Volume: theory against experiment

NdPt2 (Fd-3m): expt.: 18.98 Å³/atom (diffraction) | calculated: GGA-PBE 19.82 Å³/atom; DFT-LDA 18.59 Å³/atom; r²SCAN 19.45 Å³/atom; PBE0 19.32 Å³/atom; SCAN 18.9 Å³/atom; HSE 19.31 Å³/atom; optB88-vdW 19.82 Å³/atom; GGA-PBEsol 18.96 Å³/atom
LiSi2BO6 (P21): expt.: 11.12 Å³/atom (diffraction) | calculated: r²SCAN 10.97 Å³/atom
12R-Ba4CeMn3O12: expt.: 13.88 Å³/atom (diffraction) | calculated: r²SCAN 13.97 Å³/atom; GGA-PBE 14.22 Å³/atom; r²SCAN+U 14.04 Å³/atom
zinc-blende AgO: expt.: 13.96 Å³/atom (diffraction) | calculated: r²SCAN 15.73 Å³/atom
YbAgSn (P-6m2): expt.: 24.03 Å³/atom (diffraction) | calculated: r²SCAN 23.78 Å³/atom; r²SCAN+rVV10 23.27 Å³/atom
YbPb3 (Pm-3m): expt.: 28.82 Å³/atom (diffraction) | calculated: r²SCAN 28.81 Å³/atom; PET-OMat-S (machine-learned potential) 29.09 Å³/atom; GGA-PBEsol 27.88 Å³/atom
C3H9Cl3MnN2O2 (Pca21): expt.: 12.39 Å³/atom (293 K, diffraction) | calculated: r²SCAN+U+rVV10 11.87 Å³/atom
C4H6N11NaO2 (C2/c): expt.: 10.73 Å³/atom (296 K, diffraction) | calculated: r²SCAN+rVV10 10.15 Å³/atom